{"compound": "Na2PdCl4", "space_group": "P4/ncc", "method": "r2SCAN meta-GGA", "ΔE_f [eV per atom]": -1.49}
{"compound": "LiAsO3", "space_group": "Pnna", "method": "an optimally tuned hybrid with spin-orbit coupling", "calculated bandgap energy [eV]": 5.73}
{"compound": "Hg2Pt3O8", "space_group": "C2/m", "method": "r2SCAN meta-GGA", "shear modulus μ [GPa]": 36, "elastic modulus (E) [GPa]": 99}
{"compound": "Rb4CuO2Br2", "space_group": "Ibam", "method": "r²SCAN+rVV10", "volume [A^3/atom]": 28.7}
{"compound": "Tl3ScF6", "space_group": "P4/mnc", "method": "r2SCAN meta-GGA", "crystallographic density D_x [g/cm3]": 6.78, "decomposition energy ΔE_d (compound minus competing phases) [meV/atom]": 11, "cohesive energy E_c [eV per atom]": 4.41}
{"compound": "KScV3O5", "space_group": "Pm", "method": "r²SCAN+U", "maximum on-site magnetic moment [μB]": 2.22}
{"compound": "Si2N3H3F2", "space_group": "Fdd2", "method": "HSE06 hybrid DFT", "calculated minimum vertical gap between the valence and conduction bands [eV]": 6.39}
{"compound": "HfCrB4", "space_group": "Pbam", "method": "r2SCAN meta-GGA", "ΔE_f [eV per atom]": -0.69}
{"compound": "AgSiBO4", "space_group": "I-4", "method": "r2SCAN meta-GGA", "crystallographic density D_x [g/cm3]": 4.47}
{"compound": "ZrCrB4", "space_group": "P6/mmm", "method": "r2SCAN meta-GGA", "net spin moment [μ_B/atom]": 0.35}
{"compound": "CsInSe2", "space_group": "C2/c", "method": "DFT (PBE)", "ΔE_f [eV per atom]": -0.93}
{"compound": "Re2OsC", "space_group": "P-3m1", "method": "r2SCAN meta-GGA", "ΔE_f [eV per atom]": 0.12}
{"compound": "Bi2OCl2F2", "space_group": "C2/m", "method": "r²SCAN+rVV10", "ΔE_f [eV per atom]": -1.86}
{"compound": "Li2WO4", "space_group": "I-42d", "method": "HSE06 hybrid DFT", "calculated minimum vertical gap between the valence and conduction bands [eV]": 6.65, "crystallographic density D_x [g/cm3]": 4.89, "decomposition energy ΔE_d (compound minus competing phases) [meV/atom]": 27}
{"compound": "ScRhGe", "space_group": "Pnma", "method": "r2SCAN meta-GGA", "ΔE_f [eV per atom]": -1.00}
{"compound": "Na2CS3", "space_group": "C2/c", "method": "r2SCAN meta-GGA", "net spin moment [μ_B/atom]": 0.00}
{"compound": "Mg(ClO4)2", "space_group": "P-1", "method": "r²SCAN+rVV10", "crystallographic density D_x [g/cm3]": 2.73, "decomposition energy ΔE_d (compound minus competing phases) [meV/atom]": 79, "cohesive energy E_c [eV per atom]": 3.05, "measured": "Mg(ClO4)2 (P21/c): density = 2.6 g/cm³ (298 K)"}
{"compound": "CsRbO", "space_group": "F-43m", "method": "HSE06 hybrid DFT", "volume [A^3/atom]": 28.4}
{"compound": "GaGeI5", "space_group": "P-1", "method": "HSE06 hybrid DFT", "calculated bandgap energy [eV]": 2.53}
{"compound": "CoPdF6", "space_group": "R-3", "method": "r²SCAN+U", "calculated minimum vertical gap between the valence and conduction bands [eV]": 1.52}
{"compound": "KYTe2", "space_group": "R-3m", "method": "HSE06 hybrid DFT", "net spin moment [μ_B/atom]": 0.00}
{"compound": "RbHg2", "space_group": "P6/mmm", "method": "r2SCAN meta-GGA", "ΔE_f [eV per atom]": -0.27}
{"compound": "LiFeScSe3", "space_group": "P6322", "method": "r²SCAN+rVV10", "net spin moment [μ_B/atom]": 0.00}
{"compound": "TaGeB", "space_group": "Cmcm", "method": "DFT (PBE)", "volume [A^3/atom]": 12.7}
{"compound": "LiAgF4", "space_group": "C2/m", "method": "AFQMC on cohesion (with the RPA's size correction)", "E_coh (AFQMC) [eV per atom]": 3.05, "relative correlation contribution to the cohesive energy [%]": 48}
{"compound": "δ-GaSe", "method": "r²SCAN+D3", "volume [A^3/atom]": 24.6, "measured": "volume = 24.41 Å³/atom (diffraction)"}
{"compound": "α-quartz GeO2", "space_group": "P3121", "method": "r²SCAN+U", "ΔE_f [eV per atom]": -1.86, "measured": "formation enthalpy = -550 kJ/mol (298 K, thermochemical tables)"}
{"compound": "ZnMnO3", "space_group": "Pnma", "method": "DFT (PBE)", "maximum on-site magnetic moment [μB]": 2.31, "net magnetization [T]": 0.00, "E(lowest non-FM order) − E(FM) [meV per magnetic atom]": -51}
{"compound": "Gd2Ir6Cu6Zn5", "space_group": "R-3m", "method": "r2SCAN meta-GGA", "volume [A^3/atom]": 14.9}
{"compound": "VMoC2", "space_group": "R-3m", "method": "r2SCAN meta-GGA", "ΔE_f [eV per atom]": -0.20}
{"compound": "BaPo2", "space_group": "I4/mcm", "method": "r²SCAN+rVV10", "crystallographic density D_x [g/cm3]": 7.40, "decomposition energy ΔE_d (compound minus competing phases) [meV/atom]": 28, "cohesive energy E_c [eV per atom]": 3.60}
{"compound": "MnRh", "space_group": "Pm-3m", "method": "r²SCAN+rVV10", "crystallographic density D_x [g/cm3]": 9.60, "cohesive energy E_c [eV per atom]": 5.06, "D(E_F) [per eV per atom]": 0.74}